compound; space group; case; theory; remark; atomic volume [A^3/atom]; experimental value
CdZn₂S₃; P3m1; external pressure of 1.5 GPa; DFT-r2SCAN; -; 21.0; -
BaMn₂Bi₂; I4/mmm; external pressure of 2 GPa; r²SCAN+rVV10; -; 28.0; -
KTlCu₄Nb₂S₈; Pm; (100) in-plane biaxial strain of -1%; MACE-MPA-0 (machine-learned potential); -; 24.2; -
Cd5PbS4Se2; P3m1; -; DFT-PBEsol; -; 27.3; -
TeS2; R-3m; +3.6% uniaxial strain along [11-20]; r²SCAN+D3(BJ); -; 25.1; -
rock-salt InN; -; -1% uniaxial deformation along [111]; DFT (LDA); -; 12.3; unstrained InN (P63mc): volume 15.39 Å³/atom (diffraction)
Ga₂Al₃P₃As₂; Imm2; external pressure of 2 GPa; PET-OMat-S (machine-learned potential); -; 21.3; -
Ir2RhCo2; Cmcm; -; PET-OMat-S (machine-learned potential); -; 12.9; -
BiSeBr; P63mc; +0.75% biaxial strain in the (0001) plane; PET-MAD-S 1.6+D3(BJ) (machine-learned potential); -; 31.6; -
Cd3Zn2Te5; R3m; +3% uniaxial strain along [11-20]; HSEsol; -; 31.8; -
MgCd₂HgSe₄; I-42m; (001) in-plane biaxial strain of -2.4%; DFT-PBEsol; -; 27.3; -
Cu₃N; P6₃22; -; PET-OMat-S (machine-learned potential); -; 11.1; Cu3N (Pm-3m): volume 13.87 Å³/atom (diffraction)
VFeIrPt; Pmmm; -; DFT-PBEsol; doubtful; 13.2; -
Hf₂MoAg; Fm-3m; -; DFT-r2SCAN; -; 18.5; -
CdHgSTe; Pmm2; (001) in-plane biaxial strain of -0.8%; r²SCAN+rVV10; -; 29.5; -
V₃Te; Pm-3m; -; MS0; -; 14.9; -